GGA-PBEsol run on InAl3Ga3P4Sb3 (space group Cm), -1.5% biaxial strain in the (001) plane (remark: without LO-TO splitting) finished: highest-frequency Γ mode without LO–TO splitting = 432 1/cm
r2SCAN meta-GGA run on ferroelectric LiNbO₃ (space group R3c), biaxial ε_∥ = -1%, (112̄0) plane (remark: without LO-TO splitting) finished: highest-frequency Γ mode without LO–TO splitting = 894 1/cm; vs measured: unstrained LiNbO3 (R-3): highest zone-centre phonon = 738 cm⁻¹ (powder, Raman scattering)
HSE06 hybrid DFT run on orthorhombic HgZn₃Se₃Te (space group Pmm2) (remark: without LO-TO splitting) finished: highest-frequency Γ mode without LO–TO splitting = 219 1/cm
PBEsol+D3(BJ) run on orthorhombic SeO₂ (space group Aea2) (remark: without LO-TO splitting) finished: highest-frequency Γ mode without LO–TO splitting = 876 1/cm
HISS run on L12 NbRu₃ (remark: without LO-TO splitting) finished: highest-frequency Γ mode without LO–TO splitting = 210 1/cm
BEEF-vdW run on tetragonal SrCa₃S₄ (space group P4/mmm), +1.5% [110] uniaxial strain, lateral dimensions fixed (remark: without LO-TO splitting) finished: highest-frequency Γ mode without LO–TO splitting = 282 1/cm
r2SCAN+D3(BJ) run on SiSe2 (space group Ibam), at 6 GPa (remark: without LO-TO splitting) finished: highest-frequency Γ mode without LO–TO splitting = 522 1/cm; vs measured: SiSe2 (bulk chain structure of edge-sharing tetrahedra, Ibam) at ambient pressure: highest zone-centre phonon = 515 cm⁻¹ (Raman)
r2SCAN meta-GGA run on tetragonal SrPtGe₃ (space group I4mm), [001] axis strained uniaxially by +3.6% (remark: without LO-TO splitting) finished: highest-frequency Γ mode without LO–TO splitting = 215 1/cm
PET-OMAD-S (machine-learned potential) run on rhombohedral SnGe₃SeTe₃ (space group R3m) (remark: without LO-TO splitting) finished: highest-frequency Γ mode without LO–TO splitting = 169 1/cm
r2SCAN meta-GGA run on orthorhombic Ga₃AlPAs₃ (space group Amm2), biaxial ε_∥ = +0.75%, (001) plane (remark: without LO-TO splitting) finished: highest-frequency Γ mode without LO–TO splitting = 376 1/cm
HSE06 hybrid DFT run on tetragonal MgNiO₂ (space group P4/mmm) (remark: without LO-TO splitting) finished: highest-frequency Γ mode without LO–TO splitting = 517 1/cm
HSE06 hybrid DFT run on trigonal TiNb₂CN₂ (space group P3̄m1) (remark: without LO-TO splitting) finished: highest-frequency Γ mode without LO–TO splitting = 683 1/cm
GGA-PBEsol run on WNi2Al (space group P4/mmm) (remark: without LO-TO splitting) finished: highest-frequency Γ mode without LO–TO splitting = 325 1/cm
GGA-PBEsol run on Al5NP3As (space group Imm2) (remark: without LO-TO splitting) finished: highest-frequency Γ mode without LO–TO splitting = 509 1/cm
HSE06 hybrid DFT run on orthorhombic Fr₂CuAgTiSe₄ (space group C222) (remark: without LO-TO splitting) finished: highest-frequency Γ mode without LO–TO splitting = 337 1/cm
MACE-MPA-0 (machine-learned potential) run on Sc2NiAl (space group P4/mmm) (remark: without LO-TO splitting) finished: highest-frequency Γ mode without LO–TO splitting = 252 1/cm
GFN1-xTB (tight binding) run on trigonal SnSi₅ (space group P3m1) (remark: without LO-TO splitting) finished: highest-frequency Γ mode without LO–TO splitting = 467 1/cm
DFT-LDA run on zinc blende BeS (space group F4̄3m) (remark: without LO-TO splitting) finished: highest-frequency Γ mode without LO–TO splitting = 588 1/cm
GGA-PBEsol run on monoclinic Nb₂RuMo (space group C2/m) (remark: without LO-TO splitting) finished: highest-frequency Γ mode without LO–TO splitting = 279 1/cm
GGA-PBEsol run on In7P2As2Sb3 (space group R3m), +2.4% uniaxial strain along [0001] (remark: without LO-TO splitting) finished: highest-frequency Γ mode without LO–TO splitting = 288 1/cm
SevenNet-0 (machine-learned potential) run on AuCuAl2Se4 (space group I-4), +1.12% shear strain between [100] and [001] (remark: without LO-TO splitting) finished: highest-frequency Γ mode without LO–TO splitting = 333 1/cm
GGA-PBEsol run on hexagonal Hf₂ZnN (space group P6₃/mmc), external pressure of 4.5 GPa (remark: without LO-TO splitting) finished: highest-frequency Γ mode without LO–TO splitting = 574 1/cm
BEEF-vdW run on Rb3PSe4 (space group I-43m) (remark: without LO-TO splitting) finished: highest-frequency Γ mode without LO–TO splitting = 381 1/cm
HSE06 hybrid DFT run on hexagonal CaNbB₄ (space group P6/mmm) (remark: without LO-TO splitting) finished: highest-frequency Γ mode without LO–TO splitting = 800 1/cm